Computed values

When a neutral Hf-site vacancy in HfZr₃O₈ (No. 115) (supercell size: 48 atoms) is calculated with revPBE, the total spin magnetic moment of the cell is 4 μB and the largest on-site spin moment is 0.682 μB.
We ran PBEsol+D3 on a neutral Cd-on-Zn antisite defect (site 1 of 4) in CdZn₄S₅ (No. 8) (supercell size: 30 atoms) and found that its computed largest Eg near the Fermi energy is 1.752 eV and its computed E_LUMO − E_HOMO is 1.752 eV. In the lab, CdZn4S5 (alloy, F-43m) shows a band gap of 3.25 eV (film, 190 nm, optical absorption).
When the (001) surface of MgO (Fm-3m) (8.3 Å film) is calculated with PBE, the IP is 5.2 eV. In experiments on MgO (Fm-3m), the ionisation energy is 9.1 eV (UPS).
When a vanadium-on-Nb substitution in a sheet of NbWS₄ (1 in every 6 substituted) is calculated with PBEsol, the WF is 5.9 eV.
When the (110) surface of TiTaNbC₃ (No. 107) (t_film = 8.9 Å) is calculated with LDA, the WF is 3.9 eV.
We ran PET-OMat-S+D3(BJ) (machine-learned potential) on a Bi-on-Pb substitution in PbSiC₂ (No. 160) (-1% biaxial strain in the (0001) plane (indexed on the ordered cell), 1 in 7) and found that its ΔE_sub is 0.3 eV.
We ran r²SCAN on the (112̄0) surface of MgCd₂Zn₂Te₅ (No. 160) (t_film = 4.5 Å) and found that its average nearest-neighbor distance ⟨dNN⟩ is 2.645 Å, its slab thickness d between the centres of the outermost atoms is 2.947 Å and its shortest interatomic contact is 2.566 Å.
We ran PBE on a neutral Ga-site vacancy (next to 1 Ga and 3 Se) in a sheet of Ga₂SeS (supercell size: 36 atoms, reference: pure elements) and found that its formation enthalpy is 2.4 eV.